r2SCAN+rVV10 predicts that β-silver molybdate has a volume of 14.1 Å³/atom. As measured, it has a volume of 14.45 Å³/atom (298 K, diffraction). r²SCAN gives In2SeS2 [#109] a volume of 31.3 Å³/atom.